First-principles data

We ran vdW-DF-cx on ZnMgO2 (space group P-3m1) and found that its volume is 9.8 Å³ per atom.
When Tl2CuAgS4 (space group I-42m) is calculated with DFT-PBEsol, the volume is 23.3 Å³ per atom.
We ran rVV10 on Hf2H4SeS3 (space group Cm) (remark: doubtful) and found that its hole mass (harmonic mean over directions) is 0.344 m_e.
We ran DFT-PBEsol on Cd5Hg3S5Se3 (space group P3m1) (remark: without LO-TO splitting) and found that its highest zone-center phonon is 284 cm⁻¹.
When Ag3Ca2 (space group P-3m1) is calculated with DFT (r2SCAN), the density is 5.128 g/cm³, the mean distance to the nearest neighbour is 2.936 Å, the lattice constant a is 4.762 Å, the lattice constant c is 6.657 Å and the mean distance from the Ag site to its first shell of neighbours is 3.035 Å.
When Ta2BaAs2O11 (space group R-3m) (+2.4% (11-20) biaxial strain) is calculated with PET-MAD-S 1.6 (machine-learned potential), the energy relative to the unstrained cell is 7.943 meV/atom and the mean in-plane stress, positive in tension is 3.273 GPa.
When AuCu4Hf (space group F-43m) is calculated with DFT (r2SCAN), the phonon-limited resistivity at 300 K is 27.5 μΩ cm.
We ran B3LYP+SOC on MgHgTe2 (space group P-4m2) and found that its calculated band gap is 1.22 eV.
When Hf2S2SeTe (space group P3m1) is calculated with vdW-DF3-opt1, the volume is 24.2 Å³ per atom.
When VW2Si2 (space group P4/mbm) is calculated with DFT (LDA), the density of states within about 0.2 eV of the Fermi level is 0.814 states/eV per atom.
We ran DFT-PBEsol on CuAgSb (space group F-43m) (-3% (001) biaxial strain) and found that its lowest optical phonon at the zone centre (negative if imaginary) is 97.51 cm⁻¹.
When Al2InN3 (space group Imm2) is calculated with GAM, the volume is 12.3 Å³ per atom.
We ran GFN1-xTB (tight binding) on SiC (space group P42/mnm) (+1.6% biaxial strain in the (001) plane, other dimensions held) and found that its calculated smallest direct gap is 3.442 eV. As measured, unstrained SiC (3C, F-43m) has a smallest direct gap of 6.0 eV (298 K).
We ran rVV10 on PtSnTaS6 (space group Cm) and found that its density of states within about 0.2 eV of the Fermi level is 0.380 states/eV per atom, its shear modulus (Hill average) is 17.47 GPa, its Young's modulus (Hill average) is 45.10 GPa and its Poisson's ratio (Hill average) is 0.291.
When Ga4P2AsSb (space group P-42m) is calculated with TASK, the hole mass (harmonic mean over directions) is 0.175 m_e.
We ran r2SCAN+D3(BJ) on Al2Sn4O11 (space group P-1) and found that its bulk modulus is 157 GPa.
When SrCa2In2As4 (space group C2/m) is calculated with DFT-PBEsol (remark: without LO-TO splitting), the highest zone-center phonon is 222 cm⁻¹.
We ran DFT-PBEsol on ZnCa2NSb (space group P4/mmm) and found that its volume is 19.5 Å³ per atom.
We ran GW (G0W0@PBE) on CuAu-ordered AlGaN2 (space group P-4m2) and found that its calculated smallest direct gap is 4.310 eV.
We ran DFT (r2SCAN) on PbCs2Cl2At2 (space group I4/mmm) and found that its lowest optical phonon at the zone centre (negative if imaginary) is 21.68 cm⁻¹, its mean electronic relative permittivity is 3.669 and its long-wavelength refractive index (mean over directions) is 1.915.
When Ga2InN3 (space group Imm2) (+1% (100) biaxial strain) is calculated with DFT-PBEsol, the energy relative to the unstrained cell is 2.370 meV/atom and the mean in-plane stress, positive in tension is 3.461 GPa.
We ran hybrid DFT (HSE06) on beta-zinc molybdate (-1.5% (100) biaxial strain) and found that its lattice constant a is 4.761 Å, its lattice constant b is 5.700 Å, its lattice constant c is 4.780 Å, its density is 5.769 g/cm³, its mean distance to the nearest neighbour is 1.834 Å and its shortest distance from Mo to its first shell of neighbours is 1.756 Å. Measurements on ZnMoO4 (P2/c) find a = 4.698, b = 5.738, c = 4.896 Å (single crystal, 293 K, single-crystal X-ray diffraction, on the paper's own axes). Measurements on unstrained ZnMoO4 (P-1) find a density of 4.34 g/cm³.
We ran PET-MAD-S 1.6 (machine-learned potential) on RhAgRb2H6 (space group P-3m1) and found that its shear modulus (Hill average) is 13.56 GPa, its Young's modulus (Hill average) is 34.18 GPa, its elastic constant C11 is 36.04 GPa, its elastic constant C12 is 12.89 GPa, its elastic constant C13 is 2.40 GPa and its elastic constant C33 is 130.3 GPa.
When Al4P3N (space group R3m) is calculated with DFT-PBEsol, the lowest optical phonon at the zone centre (negative if imaginary) is 78.18 cm⁻¹.
When PdSrP (space group P-6m2) is calculated with mBEEF, the formation energy is -1.08 eV per atom.
When ThLi2GeSeS3 (space group Pm) is calculated with TASK, the electron effective mass is 0.76 electron masses.
We ran DFT-PBEsol on Bi3Ga2AlRb3H3 (space group R3) and found that its transverse speed of sound in a polycrystal is 1.606 km/s and its elastic Debye temperature is 176.5 K.
We ran hybrid DFT (HSE06) on MoCr2Si (space group Ama2) and found that its volume is 12.2 Å³ per atom.
We ran LAK on In2AgNiPd (space group P3m1) and found that its formation energy is -0.17 eV per atom.
We ran DFT-PBEsol on CrVMoTaC2 (space group P4mm) (uniaxially strained by -2% along [110]) and found that its lowest optical phonon at the zone centre (negative if imaginary) is 141.0 cm⁻¹.
We ran DFT (r2SCAN) on Sc2CaSrAs2O2 (space group Pm) (lattice fixed to that of SrCaSc2P2O2) and found that its mean distance to the nearest neighbour is 2.322 Å and its mean distance from the As site to its 2 nearest neighbours is 2.867 Å.
We ran DFT-PBEsol on HfLiCsBr4Cl2 (space group C2) (remark: doubtful) and found that its hole mass (harmonic mean over directions) is 5.961 m_e.